DFT results

NbMo [Cmmm]
functional: r2SCAN
density: 9.370 g cm⁻³
nearest-neighbor distance averaged over all atoms: 2.739 Å
unit-cell parameter a: 3.200 Å
lattice constant b: 4.559 Å
c-axis length: 13.77 Å
average Nb-site bond length (8 nearest neighbors): 2.828 Å

post-perovskite CaIrO3
functional: PET-OMat-S (machine-learned potential)
mean atomic volume: 11.6 Å^3/atom
experiment: volume = 11.34 Å³/atom (diffraction)

Ca3 F8 Zn1 [Cmmm, no. 65], -3.6% (100) biaxial strain
functional: PBE+U
computed lowest direct band-gap energy E_dir: 6.606 eV

B2 Co1 Fe1 [P2_1/m, no. 11]
functional: SevenNet-l3i5 (machine-learned potential)
lowest optical phonon frequency at Γ (imaginary shown as negative): 164.2 cm-1

Si3 Sn1 [P3m1, no. 156], -0.8% [11-20] uniaxial strain
functional: MS2
computed VBM–CBM gap: 0.24 eV

Cl6 Mg2 Zn1 [C2/m, no. 12]
functional: LDA
CBM effective mass: 1.08 m_0

Ni1 Se1 Sn1 [P2_13, no. 198]
functional: MACE-MPA-0 (machine-learned potential)
bulk modulus K: 89 GPa

W2NbCN2 [Pm]
functional: PBEsol
D(E) averaged from about 0.4 eV below to about 0.4 eV above EF: 0.376 states/eV per atom

ThGa2 [P6/mmm], +1.5% biaxial strain in the (0001) plane
functional: PBEsol
strain component in the direction normal to (0001): -1.521 %

Sc3B5N8 [Pmm2]
functional: LDA
remark: doubtful: it includes the strain energy of another functional's geometry
heat of formation: -1.06 eV per atom

Ga1 Mg10 Tl1 [C2, no. 5], -3% (001) biaxial strain
functional: PBE
remark: doubtful
E_strain: 7.687 meV atom⁻¹

Mn1 S1 [R-3m, no. 166]
functional: PBEsol
mean atomic volume: 16.0 Å^3/atom
experiment: Mn1 S1 (F-43m): volume = 21.95 Å³/atom (diffraction)

rock-salt TiN [Fm-3m], +0.75% uniaxial strain along [110]
functional: GFN1-xTB (tight binding)
mean atomic volume: 9.2 Å^3/atom
experiment: unstrained TiN (Fm-3m): volume = 9.49 Å³/atom (diffraction)

As1 Na2 P1 Re2 [P4mm, no. 99], +3% (001) biaxial strain
functional: PET-OMat-S (machine-learned potential)
mean atomic volume: 19.6 Å^3/atom

Pt1 S3 Se1 Sn1 [P3m1, no. 156], at the lattice parameters of TaSnS3Se
functional: optB88-vdW
computed VBM–CBM gap: 0.45 eV

Co1 Ni1 Pt2 Si4 [Pm, no. 6]
functional: PBEsol
mean atomic volume: 13.2 Å^3/atom

O4 Si1 Sn1 [Cmmm, no. 65], -0.8% (100) biaxial strain
functional: LDA
remark: without LO-TO splitting
highest optical phonon frequency at Γ: 864 cm-1

B2 ScAg [Pm-3m]
functional: r2SCAN
C44: 48.35 GPa
polycrystalline Poisson's ratio ν (Hill average): 0.320
polycrystalline longitudinal elastic wave velocity vl: 4.659 km s⁻¹
transverse sound velocity vt of the polycrystalline aggregate: 2.396 km s⁻¹
θD from elastic constants: 294.5 K

C1 Ge3 [P6_3mc, no. 186], +1.5% (0001) biaxial strain
functional: PBE
unit-cell parameter a: 3.712 Å
c-axis length: 12.25 Å
density: 5.225 g cm⁻³
nearest-neighbor distance averaged over all atoms: 2.156 Å
shortest C nearest-neighbour distance: 2.012 Å
distance from C to its farthest first-shell neighbor: 2.220 Å

Al2 Si2 Sr1 [P-3m1, no. 164]
functional: PBEsol
unit-cell parameter a: 4.178 Å
c-axis length: 7.329 Å
density: 2.965 g cm⁻³
nearest-neighbor distance averaged over all atoms: 2.644 Å
shortest Al nearest-neighbour distance: 2.521 Å
distance from Al to its farthest first-shell neighbor: 2.583 Å
experiment: a = 4.19, c = 7.429 Å (trigonal CaAl2Si2-type, powder XRD)

Al1 Fe1 [Pm-3m, no. 221]
functional: r2SCAN
remark: without LO-TO splitting
highest optical phonon frequency at Γ: 367 cm-1

Ga1 In2 Se3 [Immm, no. 71]
functional: PET-MAD-S 1.6 (machine-learned potential)
Voigt–Reuss–Hill shear modulus: 22.72 GPa
modulus of elasticity (Hill average): 58.39 GPa
polycrystalline Poisson's ratio ν (Hill average): 0.285
polycrystalline longitudinal elastic wave velocity vl: 3.488 km s⁻¹
transverse sound velocity vt of the polycrystalline aggregate: 1.912 km s⁻¹
θD from elastic constants: 220.4 K

Ag1 Mo1 [Cmmm, no. 65]
functional: PBE
unit-cell parameter a: 3.374 Å
lattice constant b: 4.123 Å
c-axis length: 4.724 Å
density: 10.30 g cm⁻³
nearest-neighbor distance averaged over all atoms: 2.664 Å
minimum distance from Mo to any other atom: 2.664 Å

B8 Fe1 Mg3 [Cmmm, no. 65]
functional: PET-OMat-S (machine-learned potential)
Voigt–Reuss–Hill shear modulus: 137.2 GPa
modulus of elasticity (Hill average): 321.2 GPa
polycrystalline Poisson's ratio ν (Hill average): 0.170
polycrystalline longitudinal elastic wave velocity vl: 10.17 km s⁻¹
transverse sound velocity vt of the polycrystalline aggregate: 6.412 km s⁻¹
θD from elastic constants: 1013 K

Co6 Ru1 [Cmcm, no. 63]
functional: PBEsol
total magnetic moment per atom: 1.27 μB per atom

Li1 Mn1 O2 [P2/c, no. 13], under 2 GPa
functional: PBE0
total magnetic moment per atom: 0.00 μB per atom

Mg5Se4Te [I-4m2]
functional: PBEsol
CBM effective mass: 0.19 m_0

As1 Sb3 Se3 [R3m, no. 160], at the lattice parameters of Tl3AsSe3
functional: WC
computed lowest direct band-gap energy E_dir: 0.720 eV

cubic SrZrO3 [Pm-3m], +3% biaxial strain in the (111) plane, other dimensions held
functional: rigid-ion Morse (force field)
E_strain: 30.50 meV atom⁻¹
mean in-plane stress σ∥ (positive = tensile): 10.53 GPa

Pt2GeSi [P21/m]
functional: PBE
mean atomic volume: 16.2 Å^3/atom

B1 Ga1 N4 Sc2 [Pm, no. 6]
functional: r2SCAN
computed VBM–CBM gap: 2.24 eV

S2 W1 [P6_3/mmc, no. 194], at the lattice parameters of WSe2
functional: optB88-vdW
computed lowest direct band-gap energy E_dir: 1.292 eV
experiment: S2 W1 (P63/mmc): smallest direct gap = 1.97 eV (roughly, as the A exciton's energy, at an unstated temperature, by spectroscopic ellipsometry, on exfoliated multilayer flakes)